Computed values

Y4Al3N7 in R3m by HISS → calculated smallest direct gap 2.502 eV, hole mass (harmonic mean over directions) 0.500 m_e
β-silicon nitride, -2% uniaxial strain parallel to [0001] by SG4 → calculated smallest direct gap 4.679 eV [expt.: unstrained Si3N4 (Fd-3m): band gap 4.85 eV (powder, soft X-ray emission and absorption)]
BeAg2PbS4 in I-4 by TASK → calculated smallest direct gap 0.662 eV
ScSb2Se2S2Br in C2/m, -1% uniaxial strain along [010] by DD-r2SCANH → calculated smallest direct gap 2.180 eV
LiCa2NTe in P4/mmm by LAK → calculated smallest direct gap 0.820 eV
TaNb2S6H3 in Cm by DSH → calculated smallest direct gap 2.673 eV
ZrRuI6 in P31m by vdW-DF2 → calculated smallest direct gap 1.037 eV
Ca3SnSe4 in P4/mmm, -0.8% biaxial strain parallel to (001) by HSEsol → calculated smallest direct gap 0.520 eV
Ti3S5Se in R3 by HSE06+D3(BJ) → calculated smallest direct gap 0.936 eV, shear modulus (Hill average) 40.17 GPa, Young's modulus (Hill average) 95.19 GPa, elastic constant C11 165.5 GPa, elastic constant C12 31.34 GPa, elastic constant C13 11.70 GPa
Hg4BeS4Se in R3m by HSE → calculated smallest direct gap 0.792 eV, hole mass (harmonic mean over directions) 0.218 m_e
Cs2PbF6 in P-3m1, at 4.5 gigapascals by PBE0 → calculated smallest direct gap 6.788 eV
AlB2N3 in P3m1, at 5 gigapascals by PBEsol+D3 → calculated smallest direct gap 3.988 eV
T′-La2PdO4, in the La2CuO4 lattice by HSE (remark: doubtful) → calculated smallest direct gap 1.527 eV
Cs2SeI4 in I4/mmm by HSE → calculated smallest direct gap 2.625 eV
LiRhSe2 in R-3m by HSEsol → calculated smallest direct gap 1.800 eV, median energy of the optical transitions 3.555 eV
Na3BiS4 in I-42m by rev-vdW-DF2 → calculated smallest direct gap 1.196 eV
TlPS2Se2 in C2 by GGA-PBEsol → calculated smallest direct gap 0.683 eV
MgGa2Se3Te in P1, +1.5% uniaxial strain along [010] by HSE → calculated smallest direct gap 2.563 eV
Sb2Se2Te in R3m, +1% strain along [0001], no Poisson relaxation by r2SCAN0 (remark: doubtful: the step to a band edge, which was taken from another method's bands, may not hold here) → calculated smallest direct gap 0.947 eV
AuAgCl6 in R-3 by BEEF-vdW → calculated smallest direct gap 0.527 eV
Na2LiSbSe4 in I-4, on the lattice of Na2LiPSe4 by CAM-B3LYP → calculated smallest direct gap 4.953 eV
Rb2GaH5 in I4mm by HSE → calculated smallest direct gap 2.516 eV, hole mass (harmonic mean over directions) 1.038 m_e
AuRhS2 in R-3m by SCAN → calculated smallest direct gap 1.595 eV
strontium scandate in Ama2, -0.5% biaxial strain parallel to (010) by r²SCAN → calculated smallest direct gap 4.148 eV
Ga2In2As2PSb in P2 by HSE → calculated smallest direct gap 0.401 eV, hole mass (harmonic mean over directions) 0.083 m_e
GaAl3P2As2 in R3m, in the GaAl3P2Sb2 lattice by r2SCANh → calculated smallest direct gap 1.754 eV
BiPTe2S in P2/m by HSE06+D3(BJ) → calculated smallest direct gap 0.235 eV
InAl3P2Sb2 in Cm, -1% biaxial strain in the (001) plane by evGW@r2SCAN → calculated smallest direct gap 1.931 eV
magnesium boron nitride in P4/mmm, -2% biaxial strain parallel to (001) by HSE → calculated smallest direct gap 1.710 eV
CuIn3P2S2 in P-4m2 by r²SCAN → calculated smallest direct gap 0.295 eV
hexagonal Sb2Te in P-3m1, +1.6% uniaxial strain parallel to [1-100] by HISS (remark: doubtful) → calculated smallest direct gap 0.296 eV
rutile germanium dioxide in P42/mnm, +1.6% strain along [001], no Poisson relaxation by GW (G₀W₀@r2SCAN) → calculated smallest direct gap 3.827 eV [expt.: unstrained GeO2 (rutile, P42/mnm): band gap 4.6 eV (single crystal, spectroscopic ellipsometry)]